Simulation summary

Calculations on orthorhombic SnSi$_2$N$_4$ [Imma] with PET-MAD-S 1.6+D3(BJ) (machine-learned potential) yield a shear modulus (Hill average) of 199.6 GPa, a Young's modulus (Hill average) of 478.0 GPa, a Poisson's ratio (Hill average) of 0.197, a Vickers hardness (empirical estimate) of 30.14 GPa, a longitudinal speed of sound in a polycrystal of 9.710 km/s and a transverse speed of sound in a polycrystal of 5.964 km/s.
Calculations on TiPN3 [Amm2] with AM05 yield a shear modulus (Hill average) of 65.72 GPa, a Young's modulus (Hill average) of 176.1 GPa, a Poisson's ratio (Hill average) of 0.340, a longitudinal speed of sound in a polycrystal of 9.264 km/s and a transverse speed of sound in a polycrystal of 4.566 km/s.
Calculations on Y3ScAu4 [Im-3m] with PET-OMat-S (machine-learned potential) yield a shear modulus (Hill average) of 25.96 GPa, a Young's modulus (Hill average) of 70.71 GPa, an elastic constant C11 of 110.2 GPa, an elastic constant C12 of 73.14 GPa and an elastic constant C44 of 32.50 GPa.
As measured, CdSnAs2 (I-42d) has a Young's modulus of 75.3 GPa. Calculations on chalcopyrite CdSnAs$_2$ [I-42d] with revPBE yield a shear modulus (Hill average) of 21.82 GPa, a Young's modulus (Hill average) of 56.45 GPa, an elastic constant C11 of 65.70 GPa, an elastic constant C12 of 37.23 GPa, an elastic constant C13 of 35.58 GPa and an elastic constant C33 of 62.49 GPa.
With MACE-MPA-0 (machine-learned potential), we obtain for IrPt2TiSi4 [Pm] a shear modulus (Hill average) of 64.82 GPa, a Young's modulus (Hill average) of 171.6 GPa, a Poisson's ratio (Hill average) of 0.323, a longitudinal speed of sound in a polycrystal of 4.926 km/s, a transverse speed of sound in a polycrystal of 2.516 km/s and an elastic Debye temperature of 339.9 K.
Experimentally, GaAs (F-43m) has a shear modulus of 47 GPa (polycrystal, 298 K), a Young's modulus of 116 GPa, a C11 of 119 GPa (zincblende, 300 K, recommended value), a C12 of 53.72 GPa (single crystal, 300 K), a C44 of 59 GPa (zincblende) and a Poisson's ratio of 0.244 (isotropic average of measured elastic constants). Calculations on GaAs with PET-OMat-S (machine-learned potential) yield a shear modulus (Hill average) of 38.16 GPa, a Young's modulus (Hill average) of 94.18 GPa, an elastic constant C11 of 95.07 GPa, an elastic constant C12 of 41.04 GPa, an elastic constant C44 of 48.09 GPa and a Poisson's ratio (Hill average) of 0.234.
With PET-OMAD-S (machine-learned potential), we obtain for trigonal GaAlNP [P3m1] a shear modulus (Hill average) of 48.61 GPa, a Young's modulus (Hill average) of 127.0 GPa, an elastic constant C11 of 159.7 GPa, an elastic constant C12 of 75.16 GPa, an elastic constant C13 of 70.21 GPa and an elastic constant C33 of 252.5 GPa.
With PET-MAD-S 1.6 (machine-learned potential), we obtain for TaNbP2 [Imm2] a shear modulus (Hill average) of 97.95 GPa, a Young's modulus (Hill average) of 246.4 GPa, a Poisson's ratio (Hill average) of 0.258, a longitudinal speed of sound in a polycrystal of 5.845 km/s, a transverse speed of sound in a polycrystal of 3.338 km/s and an elastic Debye temperature of 439.6 K.